First-principles data

Crystal; Symmetry; System; Method; Remark; Result; measured
SrLuAgSe3; Cmcm; -; HSE; -; "theoretical direct band gap 2.462 eV; hole effective mass m_h* harmonically averaged over directions 0.426 m₀"; -
rhombohedral Pb3HgSe3Te; R3m; -; LDA; -; theoretical direct band gap 0.728 eV; -
Na2Ag2SeTe; P-6m2; -; r2SCAN0; -; theoretical direct band gap 1.439 eV; -
trigonal KYSe2; P-3m1; on the lattice of YAgSe2; r2SCANh; -; theoretical direct band gap 3.347 eV; -
orthorhombic SnPb3Te4; Cmmm; -; GGA-PBEsol; -; theoretical direct band gap 0.259 eV; -
cubic antiperovskite Mg3NAs; -; -; DSH; -; theoretical direct band gap 2.430 eV; -
rhombohedral CaLi4Sb2; R-3m; -; HSE; -; "theoretical direct band gap 2.192 eV; hole effective mass m_h* harmonically averaged over directions 0.276 m₀"; -
rhombohedral PdCa2Se; R-3m; -; LMBJ; -; theoretical direct band gap 0.495 eV; -
rhombohedral HfLa2SrO6; R-3; -; PBEsol0; -; theoretical direct band gap 6.386 eV; -
rock-salt rubidium iodide; -; -; mTASK; -; theoretical direct band gap 8.192 eV; band gap 6.1 eV (rocksalt)
tetragonal ordered BeS0.5Te0.5; I-42d; +3.6% biaxial strain in the (001) plane, other dimensions held; HSE; -; theoretical direct band gap 2.888 eV; -
orthorhombic strontium zinc oxide; Pnma; -; HSE; -; theoretical direct band gap 3.856 eV; SrZnO2 (Pnma): band gap 3.95 eV (nanostructure, optical absorption edge)
ScKF4; P4/mmm; on the lattice of ScAgF4; DD-PBE0; -; theoretical direct band gap 10.88 eV; -
rhombohedral BiCuS2; R-3m; -; HSE; -; theoretical direct band gap 2.385 eV; BiCuS2 (Pnma): band gap 1.65 eV (approximate value)
rhombohedral AlBiO3; -; -; optB88-vdW; -; theoretical direct band gap 2.866 eV; -
monoclinic Hf3S4Te2; C2/m; +2% biaxial strain in the (100) plane; HISS; doubtful; theoretical direct band gap 0.337 eV; -
stannite ZnCu2GeTe4; -; -3% uniaxial strain along [110]; HSE; -; "theoretical direct band gap 0.506 eV; strain energy 5.931 meV/atom; axial stress under uniaxial loading (tensile positive) -2.293 GPa"; -
tetragonal SnGa2MgN4; I-42m; -; r2SCANh; -; theoretical direct band gap 2.307 eV; -
rhombohedral germanium carbide; R-3m; -1% biaxial strain in the (0001) plane; GFN1-xTB (tight binding); -; theoretical direct band gap 1.401 eV; -
orthorhombic Cd5MgS6; C222; -; GGA-PBEsol; -; theoretical direct band gap 1.356 eV; -
epsilon-molybdenum trioxide; -; -; rVV10; -; theoretical direct band gap 2.701 eV; MoO3 (orthorhombic alpha-MoO3, Pnma): smallest direct gap 3.2 eV (nanostructure, diffuse reflectance spectroscopy)
orthorhombic VNO2F6; Cmmm; at 2 GPa; DSH; -; theoretical direct band gap 7.992 eV; -
monoclinic ordered Cd0.25Hg0.5Zn0.25S; Cm; -; HSE; -; theoretical direct band gap 1.328 eV; -
delafossite copper indium oxide; R-3m; -; r2SCANh; -; theoretical direct band gap 2.153 eV; -